compound  symmetry  system  method  remark  result  measured
MgCo₂Mn₂O₈  Imm2, no. 44  start: r²SCAN  spin-polarised G0W0@r2SCAN  -  energy separation from the CBM up to the lowest empty d state in one-shot GW on r2SCAN 0.00 eV  -
Sc2GeTe  R-3m  -  DFT-HSE06  -  theoretical density 5.17 g/cm3; energy relative to the most stable decomposition products 24 meV per atom  -
elpasolite Cs₂NaScCl₆  -  -  DFT-HSE06  -  calculated minimum direct energy gap 5.54 eV  -
La₁₁Ni₄Zn₉  Cmmm, no. 65  -  r2SCAN+rVV10  the magnetic order is undecided  net spin moment 0.02 Bohr magnetons per atom  -
Tl2SrSe2  P-3m1  -  DFT-r2SCAN  -  net spin moment 0.00 Bohr magnetons per atom  -
KMg2Al3Si2O10F2  C2  -  DFT-r2SCAN  -  bulk modulus K 62 GPa  -
InGeAs  Imm2, no. 44  -  r2SCAN+rVV10  -  volume per atom 26.3 Å3/atom  -
LiMgGe  Pmmn, no. 59  -  DFT-r2SCAN  -  net spin moment 0.00 Bohr magnetons per atom  -
SrCo2In9  P6/mmm  (20-21) surface, no spin  DFT-PBEsol  -  WF 4.04 eV  -
TbPdSb₂  P4/nmm, no. 129  -  DFT-r2SCAN  -  volume per atom 23.5 Å3/atom  -
RuAs3O7  C2221  -  DFT-r2SCAN  -  largest atom-resolved magnetic moment 0.66 μB; magnetisation μ0M 0.00 T; absolute spin polarisation at the Fermi level 0.00 %; energy change from FM to the most stable non-FM ordering -49 meV per magnetic atom  -
mu-Nb₆Fe₇  R3̄m, no. 166  j: 1.1, double counting: fixed, bands: r2scan, kelvin: 600  r2SCAN+DMFT at 600 K with J = 1.1 eV and a fixed double counting, paramagnetic, with an assumed rate for phonons  -  DMFT-calculated dc resistivity in the PM phase at 600 K 84 micro-ohm cm  -
Sr₂Sc₂Sn₂O  I4/mmm, no. 139  temperature: 300, mass of: Sc, mass: 300.0  Boltzmann equation in r2SCAN, with Sc's mass set to 300  without scattering by electrons; metallic, and in good metals electrons carry most of the heat; the lattice part leaves out scattering by electrons, so may be too high  r2SCAN Boltzmann-transport lattice thermal conductivity κ_lat at 300 K, averaged over x, y and z, with the mass of one element artificially changed 3.14 W m-1 K-1; lattice thermal conductivity along the most conductive direction at 300 K (BTE, r2SCAN, atomic mass of one element changed) 4.13 W m-1 K-1; lowest directional κL at 300 K (r2SCAN, phonon BTE, mass of one element altered) 1.16 W m-1 K-1; lattice thermal conductivity anisotropy κ_max/κ_min at 300 K with one element's mass changed (BTE, r2SCAN) 3.57; isotopically pure average lattice thermal conductivity at 300 K (r2SCAN, BTE, one element's mass changed) 3.20 W m-1 K-1; lattice thermal conductivity along the a axis at 300 K from the Boltzmann transport equation in r2SCAN with the atomic mass of one element changed 4.13 W m-1 K-1  -
CaC₂O₂N₂  Cc, no. 9  -  r2SCAN+rVV10  -  theoretical density 2.73 g/cm3; E_coh 6.10 eV per atom  -
Pb₄Zr₃TiO₁₂  Pm, no. 6  -  HSE06 with spin-orbit coupling where it matters, at 300 K  -  HSE06 hole DOS mass 1.23 m_0  -
Hf6Rh7Ga16  Fm-3m  (210) surface  DFT-r2SCAN  -  surface energy γ 1.64 J/m²  -
NaCuTiS₃  Pnma, no. 62  -  Boltzmann equation in r2SCAN+rVV10  -  off-diagonal share of the lattice thermal conductivity at 300 K from r2SCAN Boltzmann transport 17.00 %; mean phonon Γ/ω (r2SCAN+vdW, 300 K) 5.6 %  -
LaFe₄Al₈  I4/mmm, no. 139  -  DFT-r2SCAN  -  enthalpy of formation -0.34 eV per atom  -
Li₂CdGeTe₄  I4̄2m, no. 121  temperature: 300, mass of: Li, mass: 20.0  Boltzmann equation in the hybrid HSE06, with Li's mass set to 20  -  average κL at 300 K (HSE06 BTE, one element's mass modified) 3.64 W m-1 K-1; maximum directional κ_lat at T = 300 K from the phonon BTE with HSE06 force constants and an artificial mass for one element 4.23 W m-1 K-1; lattice thermal conductivity along the least conductive direction at 300 K (BTE, HSE06, atomic mass of one element changed) 2.44 W m-1 K-1; κL,max/κL,min at 300 K (HSE06 phonon BTE, mass of one element altered) 1.74; isotopically pure κ_lat at 300 K (orientational average, phonon BTE, HSE06, mass substitution on one element) 3.72 W m-1 K-1; phonon ⟨Γ/ω⟩ at 300 K (HSE06, BTE, modified mass for one element) 1.43 %  -
La₄CoSn (601̄) surface  C2/m, no. 12  -  DFT-r2SCAN  -  WF 3.04 eV  -
MgGeAs₂  I4̄2d, no. 122  -  DFT-r2SCAN  -  κL along a at 300 K (BTE, r2SCAN) 15.24 W m-1 K-1; BTE-calculated b-direction phonon thermal conductivity κph at 300 K in r2SCAN 15.24 W m-1 K-1; c-axis phonon thermal conductivity κph at T = 300 K (Boltzmann transport equation, r²SCAN meta-GGA) 17.08 W m-1 K-1; MFP below which phonons contribute 50% of κ_lat at 300 K (r²SCAN, BTE) 169.4 nm; average LTC at 300 K excluding isotope scattering, from r2SCAN Boltzmann transport calculations 16.21 W m-1 K-1; four-phonon contribution to the total scattering rate of heat-carrying phonons at 300 K (BTE, r2SCAN) 10.0 %  -
ScZnAl2  P4/mmm  -  DFT-r2SCAN  -  enthalpy of formation -0.45 eV per atom  -
Sc₄GeTe₃  R3̄m, no. 166  -  r2SCAN+rVV10  -  bulk modulus K 71 GPa  -
X2-Sc₂SiO₅  C2/c, no. 15  -  r2SCANh  -  volume per atom 11.7 Å3/atom  -
AgZnGaS3  I-42d  -  DFT-HSE06  -  total (electronic + ionic) dielectric constant 8.6  -
Sr₂ZnS₃  Pnma, no. 62  -  DFT-HSE06  -  calculated band gap 3.37 eV  -
TiSe2  Fd-3m  -  r2SCAN+rVV10  -  volume per atom 22.1 Å3/atom  TiSe2 (P-3m1): volume = 21.80 Å³/atom (diffraction)
Ti2Ge3  Cmce  -  r2SCAN, from the Fermi surface  -  average Drude plasma frequency 2.43 eV  -
ScSe₅  Cmcm, no. 63  -  r2SCAN+D4  -  volume per atom 25.9 Å3/atom  -
CaTh₄As₅ (103) surface  Immm, no. 71  -  DFT-r2SCAN  -  surface energy γ 1.01 J/m²  -
Li₅AsS₄Br₂ (010) surface  Amm2, no. 38  -  r2SCAN+rVV10  -  surface energy γ 0.30 J/m²  -
HgAl₂Te₄  I4̄, no. 82  -  r2SCAN+rVV10  -  κL along a at 300 K (BTE, r2SCAN) 1.92 W m-1 K-1; BTE-calculated b-direction phonon thermal conductivity κph at 300 K in r2SCAN 1.92 W m-1 K-1; c-axis phonon thermal conductivity κph at T = 300 K (Boltzmann transport equation, r²SCAN meta-GGA) 1.83 W m-1 K-1; MFP below which phonons contribute 50% of κ_lat at 300 K (r²SCAN, BTE) 82.8 nm; average LTC at 300 K excluding isotope scattering, from r2SCAN Boltzmann transport calculations 1.91 W m-1 K-1; four-phonon contribution to the total scattering rate of heat-carrying phonons at 300 K (BTE, r2SCAN) 13.3 %  -